Computed values

According to r2SCAN+rVV10, Dy3NdK4Te8 [R-3m, #166] has an atomic volume of 35.3 Å³/atom.

At the r2SCAN+rVV10 level, CoSe [P-3m1, #164] shows an atomic volume of 20.7 Å³/atom. Measurements on CoSe (P63/mmc) find a volume of 15.12 Å³/atom (diffraction).